Computed values

compound; space group; case; method; result; measured
rhenium iridium copper nitride ReIrCu2N6; No. 148; pressurized to 4 GPa; revPBE; volume 10.4 Å³/atom; -
ZrSi2C3; No. 186; -; PBEsol+SOC; directional harmonic mean hole mass ⟨1/m_h*⟩⁻¹ 0.290 m₀; -
W2SSe3; -; two-dimensional structure; GFN1-xTB (tight binding); directional harmonic mean hole mass ⟨1/m_h*⟩⁻¹ 0.785 m₀; -
scandium manganese aluminum carbide ScMn2AlC; No. 123; ferromagnetic; DFT-LDA; magnetization M 0.42 μ_B/atom; -
Ga2AlAs2Sb; Imm2; -1.5% uniaxial strain along [100]; DFT (PBEsol); volume 24.5 Å³/atom; -
MoSiC2; No. 186; -; AM05; density of states within about 0.2 eV of the Fermi energy 0.347 states/eV per atom; -
gallium bismuth aluminum oxide Ga5BiAl2O12; No. 146; -; GFN1-xTB (tight binding); volume 11.1 Å³/atom; -
tetragonal LiH2N; -; biaxial ε_∥ = -1.5%, (110) plane; PET-MAD-S 1.6 (machine-learned potential); volume 7.6 Å³/atom; unstrained LiH2N (I-4): volume 8.13 Å³/atom (diffraction)
hafnium cobalt silicide Hf3Co2Si3; No. 63; -; DFT (PBE); "unit-cell parameter a 3.832 Å; lattice constant b 9.968 Å; c lattice constant 12.80 Å; calculated density 10.02 g/cc; average nearest-neighbor distance ⟨d_NN⟩ 2.453 Å; shortest bond length from Si to its first coordination sphere 2.269 Å"; -
rutile vanadium(IV) oxide; -; biaxial ε_∥ = +2%, (001) plane; DFT (PBEsol); "density of states within about 0.2 eV of the Fermi energy 0.554 states/eV per atom; electron spin polarization in an energy window around E_F 72.15 %; maximum local spin moment 0.974 μB; average of the two in-plane principal stresses (tension taken as positive) 8.298 GPa"; -
GeIn2S2Te2; I-4m2; -; PET-OMat-S (machine-learned potential); volume 26.6 Å³/atom; -
3R-molybdenum(IV) sulfide; -; uniaxially strained by +1% along [0001]; PBE+D3(BJ); calculated electronic band gap 0.83 eV; -